We ran DFT (r2SCAN) on Ba(AsF6)F (P-1) and found that its gap slope with pressure is -73.6 meV/GPa, its calculated gap slope with log volume is 2.20 eV, its calculated least direct gap slope with log volume is 2.20 eV and its hydrostatic bulk modulus is 29.9 GPa.
We ran DFT (r2SCAN) on monoclinic Y<sub>4</sub>C<sub>7</sub> (P2<sub>1</sub>/c) and found that its gap slope with pressure is -11.7 meV/GPa, its calculated gap slope with log volume is 1.38 eV, its calculated least direct gap slope with log volume is 1.42 eV and its hydrostatic bulk modulus is 117 GPa.
We ran DFT (r2SCAN) on orthorhombic Cs<sub>2</sub>Al<sub>2</sub>As<sub>2</sub>O<sub>7</sub> (Imm2) and found that its gap slope with pressure is 4.5 meV/GPa, its calculated gap slope with log volume is -0.22 eV, its calculated least direct gap slope with log volume is -0.22 eV and its hydrostatic bulk modulus is 49.0 GPa.
We ran DFT (r2SCAN) on monoclinic CaP<sub>7</sub> (P2<sub>1</sub>/c) and found that its gap slope with pressure is -36.3 meV/GPa, its calculated gap slope with log volume is 1.57 eV, its calculated least direct gap slope with log volume is 1.59 eV and its hydrostatic bulk modulus is 43.3 GPa.
We ran DFT (r2SCAN) on monoclinic Ba<sub>2</sub>Sc<sub>2</sub>(B<sub>2</sub>O<sub>5</sub>)(BO<sub>3</sub>)<sub>2</sub> (C2/c) and found that its gap slope with pressure is 7.5 meV/GPa, its calculated gap slope with log volume is -0.73 eV, its calculated least direct gap slope with log volume is -0.75 eV and its hydrostatic bulk modulus is 97.0 GPa.
We ran r2SCAN+rVV10 on Ba2GdCl7 (P21/c) and found that its gap slope with pressure is 26.8 meV/GPa, its calculated gap slope with log volume is -0.94 eV, its calculated least direct gap slope with log volume is -0.85 eV, its log moment slope with log volume is 0.00 and its hydrostatic bulk modulus is 35.2 GPa.
We ran DFT (r2SCAN) on triclinic K<sub>3</sub>TcO<sub>2</sub>(CN)<sub>4</sub> (P-1) and found that its gap slope with pressure is -17.1 meV/GPa, its calculated gap slope with log volume is 0.33 eV, its calculated least direct gap slope with log volume is 0.33 eV and its hydrostatic bulk modulus is 19.3 GPa.
When Tm2Ru2O7 (Fd-3m) is calculated with DFT (r2SCAN) (remark: 4f levels left out; 4f moments left out), the gap slope with pressure is -3.9 meV/GPa, the calculated gap slope with log volume is 0.85 eV, the calculated least direct gap slope with log volume is 0.85 eV, the log moment slope with log volume is 0.36 and the hydrostatic bulk modulus is 218 GPa.
When monoclinic BaCrWO<sub>6</sub> (C2) is calculated with r2SCAN+U, the gap slope with pressure is 4.3 meV/GPa, the calculated gap slope with log volume is -0.37 eV, the calculated least direct gap slope with log volume is -0.41 eV, the log moment slope with log volume is 0.30 and the hydrostatic bulk modulus is 86.8 GPa.
We ran DFT (r2SCAN) on Li2Cu2O(SO4)2 (P42) and found that its gap slope with pressure is 0.9 meV/GPa, its calculated gap slope with log volume is -0.03 eV, its calculated least direct gap slope with log volume is -0.09 eV, its log moment slope with log volume is 0.01 and its hydrostatic bulk modulus is 36.9 GPa.
We ran DFT (r2SCAN) on monoclinic Na<sub>2</sub>GeS<sub>3</sub> (P2<sub>1</sub>/c) and found that its gap slope with pressure is 59.8 meV/GPa, its calculated gap slope with log volume is -1.25 eV, its calculated least direct gap slope with log volume is -1.25 eV and its hydrostatic bulk modulus is 20.9 GPa.
We ran DFT (r2SCAN) on hexagonal Dy<sub>3</sub>CuGeSe<sub>7</sub> (P6<sub>3</sub>) (remark: 4f levels left out) and found that its gap slope with pressure is 21.6 meV/GPa, its calculated gap slope with log volume is -1.17 eV, its calculated least direct gap slope with log volume is -1.24 eV and its hydrostatic bulk modulus is 53.9 GPa.
When rock-salt MgS (Fm-3m) is calculated with DFT (r2SCAN), the gap slope with pressure is 27.0 meV/GPa, the calculated gap slope with log volume is -2.15 eV, the calculated least direct gap slope with log volume is -8.41 eV and the hydrostatic bulk modulus is 79.7 GPa. In the lab, it shows a bulk modulus of 78.9 GPa (powder, high-pressure equation of state).
We ran DFT (r2SCAN) on half-Heusler TmNiBi (remark: 4f levels left out) and found that its gap slope with pressure is 3.2 meV/GPa, its calculated gap slope with log volume is -0.29 eV, its calculated least direct gap slope with log volume is -8.62 eV and its hydrostatic bulk modulus is 92.9 GPa.
When monoclinic C<sub>6</sub>H<sub>12</sub>N<sub>2</sub>O<sub>8</sub>S<sub>3</sub>Zn (P2<sub>1</sub>) is calculated with r2SCAN+rVV10, the gap slope with pressure is -47.4 meV/GPa, the calculated gap slope with log volume is 1.06 eV, the calculated least direct gap slope with log volume is 1.11 eV and the hydrostatic bulk modulus is 22.4 GPa.
When orthorhombic Ag<sub>3</sub>AsSe<sub>4</sub> (Pmn2<sub>1</sub>) is calculated with r2SCAN+rVV10, the gap slope with pressure is 22.5 meV/GPa, the calculated gap slope with log volume is -0.97 eV, the calculated least direct gap slope with log volume is -2.52 eV and the hydrostatic bulk modulus is 43.1 GPa.
We ran r2SCAN+rVV10 on triclinic C8H7CoNO5 (P-1) and found that its gap slope with pressure is -30.8 meV/GPa, its calculated gap slope with log volume is 0.71 eV, its calculated least direct gap slope with log volume is 0.71 eV, its log moment slope with log volume is -0.02 and its hydrostatic bulk modulus is 23.2 GPa.
When triclinic C<sub>10</sub>H<sub>14</sub>CuN<sub>4</sub>O<sub>12</sub> (P-1) is calculated with r2SCAN+rVV10, the gap slope with pressure is -60.4 meV/GPa, the calculated gap slope with log volume is 1.10 eV, the calculated least direct gap slope with log volume is 1.10 eV and the hydrostatic bulk modulus is 18.2 GPa.
We ran r2SCAN+rVV10 on monoclinic ZnC<sub>4</sub>N<sub>2</sub>H<sub>4</sub>I<sub>2</sub> (P2<sub>1</sub>/m) and found that its gap slope with pressure is -69.5 meV/GPa, its calculated gap slope with log volume is 0.81 eV, its calculated least direct gap slope with log volume is 0.81 eV and its hydrostatic bulk modulus is 11.6 GPa.
When YVF6 (Fm-3m) is calculated with r2SCAN+U, the gap slope with pressure is -12.8 meV/GPa, the calculated gap slope with log volume is 1.19 eV, the calculated least direct gap slope with log volume is 0.66 eV, the log moment slope with log volume is 0.04 and the hydrostatic bulk modulus is 93.0 GPa.
We ran r2SCAN+U on trigonal CaCoRuO<sub>6</sub> (P312) and found that its gap slope with pressure is -7.2 meV/GPa, its calculated gap slope with log volume is 0.73 eV, its calculated least direct gap slope with log volume is 0.60 eV, its log moment slope with log volume is 0.66 and its hydrostatic bulk modulus is 101 GPa.
We ran DFT (r2SCAN) on double perovskite Sr<sub>2</sub>ScSbO<sub>6</sub> (P2<sub>1</sub>/c) and found that its gap slope with pressure is 52.6 meV/GPa, its calculated gap slope with log volume is -8.37 eV, its calculated least direct gap slope with log volume is -8.50 eV and its hydrostatic bulk modulus is 159 GPa.
We ran r2SCAN+rVV10 on C14H16FeN2O6 (P21/c) and found that its gap slope with pressure is -29.4 meV/GPa, its calculated gap slope with log volume is 0.55 eV, its calculated least direct gap slope with log volume is 0.23 eV, its log moment slope with log volume is -0.04 and its hydrostatic bulk modulus is 18.8 GPa.
We ran DFT (r2SCAN) on rhombohedral Cu<sub>3</sub>NbSeS<sub>3</sub> (R3m) and found that its gap slope with pressure is -6.5 meV/GPa, its calculated gap slope with log volume is 0.27 eV, its calculated least direct gap slope with log volume is 0.58 eV and its hydrostatic bulk modulus is 42.2 GPa.